First-principles data

VASP (PBEsol with hybrid band edges) predicts that magnesium-doped GaN with a dopant concentration of 10^17 cm⁻³, annealed at 800 °C after growth at 1350 °C, an anion share of 1 and a hydrogen partial pressure of 10^−2 bar (remark: hydrogen from H2 or its compound with the anion, whichever gives it the lower chemical potential) has an acceptor transition level relative to the VBM of 0.529 eV.
G0W0@r2SCAN gives Al₃GaO₆ (space group R3) a min. Eg^dir (G0W0, r2SCAN start) of 8.26 eV and a minimum direct gap minus fundamental gap from G0W0 on top of r2SCAN of 0.08 eV. In the lab, Al3GaO6 (alloy, R-3c) shows a band gap of 7.88 eV (film, XPS energy-loss onset).
r2SCAN gives cerussite (lead(II) carbonate) a net spin moment of 0.00 Bohr magnetons per atom.
Our DFT code (PBEsol) gives Ru: the Ru(0001) surface with 3 N and 2 H added, structure 706f58 an E − E_initial of -1.42 eV.